Ta₃Rh₅ in Amm2, orthorhombic, keeping the Mo₃Rh₅ lattice by r2SCAN -> electron-phonon coupling constant λ 0.789, electrons' mean free path at 300 K 3.405 nm
27R-carborundum in R3m, rhombohedral by PBEsol (remark: without LO-TO splitting) -> highest zone-center phonon frequency 940 cm-1; vs measured: SiC (3-layer polytype, F-43m): highest zone-centre phonon = 795 cm⁻¹ (Raman)
gallium orthoniobate in F4̄3m, cubic by SCAN+rVV10 -> formation energy -2.47 eV/atom
In₄BiSb₂Se in I4̄2m, tetragonal by r2SCAN+SOC -> volume 35.9 Å³/atom
IrPdCuGa in F4̄3m, cubic, -2% biaxial strain parallel to (001) by rev-vdW-DF2 (remark: without LO-TO splitting) -> highest zone-center phonon frequency 217 cm-1
ZnGa₂Te₂Se₂ in C2, monoclinic by HSE06 -> mean distance from Ga to its 4 nearest neighbours 2.532 Å
LiAgLuBiTe4 in P2/m by AM05 -> formation energy -0.65 eV/atom
Hg₂Cu₃S₅ in R3m, rhombohedral by PBEsol -> volume 19.6 Å³/atom
GeNb₂SiSb₂ in P4̄m2, tetragonal by PBEsol -> calculated band gap 0.00 eV
ZrSn₂Se₆ in C2/m, monoclinic by r2SCAN+D3(BJ) -> density 5.624 g/cm³, mean distance to the nearest neighbour 2.695 Å, lattice constant a 14.02 Å, lattice constant b 3.806 Å, lattice constant c 9.219 Å, β of the conventional cell 105.6 °
HfAg₂ in P6/mmm, hexagonal by HSE06 (remark: without LO-TO splitting) -> highest zone-center phonon frequency 179 cm-1
CdPbPAs in R3m, rhombohedral by r2SCAN (remark: without LO-TO splitting) -> highest zone-center phonon frequency 271 cm-1
Sc₂InAl₃N₆ in P3̄m1, trigonal by PBEsol -> lowest optical phonon at the zone centre (negative if imaginary) 93.91 cm⁻¹, mean electronic relative permittivity 7.794, mean lattice thermal conductivity at 300 K 12.82 W/(m K), lattice thermal conductivity across the c axis at 300 K 14.14 W/(m K), lattice thermal conductivity along the c axis at 300 K 10.18 W/(m K), mean lattice thermal conductivity at 300 K with a single isotope of each element 12.83 W/(m K)
CsK₂BiF₆ in R3, rhombohedral, at 1.5 gigapascals by PBEsol -> volume 20.5 Å³/atom
sodium aluminium hydride in Cmcm, orthorhombic by r2SCAN (remark: doubtful) -> hole mass (harmonic mean over directions) 1.538 m_e
LiMgSb in P6₃mc, hexagonal by PET-OMat-S (machine-learned potential) -> elastic constant C44 13.38 GPa, Poisson's ratio (Hill average) 0.268, longitudinal speed of sound in a polycrystal 3.882 km/s, transverse speed of sound in a polycrystal 2.184 km/s, elastic Debye temperature 248.7 K
Cs₂Na₂OAt₂ in I4/mmm, tetragonal by r2SCAN -> mean electronic relative permittivity 3.373, long-wavelength refractive index (mean over directions) 1.837
In₂SiO₅ in Cmcm, orthorhombic by PBEsol -> volume 12.2 Å³/atom
In3AlPAs3 in P3m1 by r2SCAN -> lattice constant a 4.191 Å, lattice constant c 13.85 Å, density 4.942 g/cm³, mean distance to the nearest neighbour 2.552 Å
La₂Rh in R3̄m, rhombohedral by revTPSS -> density of states within about 0.2 eV of the Fermi level 1.078 states/eV per atom, mean Fermi velocity 3.319 10⁵ m/s
Ti₂TaS₅Se in P3m1, trigonal, at 1.5 gigapascals by HISS -> calculated band gap 0.00 eV
D1a WNi₄, +2% axial strain in the [100] direction by CHGNet 0.3.0 (machine-learned potential) -> volume 11.7 Å³/atom; vs measured: unstrained WNi4 (I4/m): volume = 11.67 Å³/atom (diffraction)
TiCu₂Al₂ in I4/mmm, tetragonal by r2SCAN -> net magnetic moment 0.17 μB/atom
LiLu₂NbO₆ in R3, rhombohedral by HSE06+BSE (remark: doubtful) -> binding energy of the lowest direct exciton 1.128 eV, energy of the lowest bright exciton 4.654 eV, refractive index at 589 nm with excitons 2.130
ZnCdN₄F₄ in C2/m, monoclinic by r2SCAN+D3(BJ) -> density 3.465 g/cm³, mean distance to the nearest neighbour 1.682 Å, lattice constant a 16.34 Å, lattice constant b 3.328 Å, lattice constant c 5.815 Å, β of the conventional cell 110.1 °
9R-barium ruthenium trioxide in R3̄m, rhombohedral, -1.6% axial strain in the [0001] direction by r2SCAN -> volume 13.6 Å³/atom; vs measured: unstrained BaRuO3 (R-3m): volume = 13.78 Å³/atom (diffraction)
RhZnCu₄ in F4̄3m, cubic by r2SCAN -> electron-phonon coupling constant λ 0.360, electrons' mean free path at 300 K 7.383 nm
WMoS₃Se in P3m1, trigonal, +3.6% strain along the [0001] axis, no transverse cell relaxation by r2SCAN+D3(BJ) -> energy relative to the unstrained cell 2.949 meV/atom, uniaxial stress, positive in tension 1.428 GPa
In₃GaAl₂P₂As₄ in P1, triclinic by r2SCAN -> mean distance from In to its 4 nearest neighbours 2.597 Å
Ti4Ta4CrMo in P-1, -3.6% biaxial strain in the (001) plane, other dimensions held by HSE06 -> density of states within about 0.2 eV of the Fermi level 0.821 states/eV per atom, energy relative to the unstrained cell 56.24 meV/atom, mean in-plane stress, positive in tension -16.30 GPa
La₂Al₂Se₃S in Pm, monoclinic by PBEsol -> volume 22.8 Å³/atom
In₅PAs₄ in I4̄m2, tetragonal, +2.4% biaxial strain parallel to (001) by GFN1-xTB (tight binding) -> volume 28.1 Å³/atom